Simulation summary

LDA run on trigonal ScGaN2 (P3m1) finished: calculated VBM–CBM gap = 1.98 eV
PBE0@PBE run on (010)-oriented orthorhombic Lu2Se3 surface (Immm), film thickness 11.0 Å finished: calculated VBM–CBM gap = 3.16 eV
HSE06 run on Sn2S3Se, two-dimensional (2D) nanosheet finished: calculated VBM–CBM gap = 1.88 eV
r²SCAN+D4 run on orthorhombic Th2CeO6 (Immm) finished: calculated VBM–CBM gap = 2.19 eV
PBE run on (010)-oriented orthorhombic SnSiO4 surface (Cmmm), film thickness 13.0 Å finished: calculated VBM–CBM gap = 1.35 eV
HSE06 run on (010)-oriented monoclinic CuGaSSe surface (Cc), film thickness 3.8 Å finished: calculated VBM–CBM gap = 3.15 eV; vs expt.: bulk CuGaSSe (I-42d): band gap 2.08 eV (experimental value quoted from Samanta)
HSE06@PBE run on Ga4InAs5 (I-4) finished: calculated VBM–CBM gap = 0.91 eV; vs expt.: Ga0.8In0.2As (alloy, F-43m): band gap 1.13 eV (film, 300 K, direct, epitaxial single crystal on (100) GaAs, n = 1e17 to 1e18 cm-3, electroreflectance)
PBEsol run on LuLa, (11-20) slab, around 11 Å in thickness finished: calculated VBM–CBM gap = 0.00 eV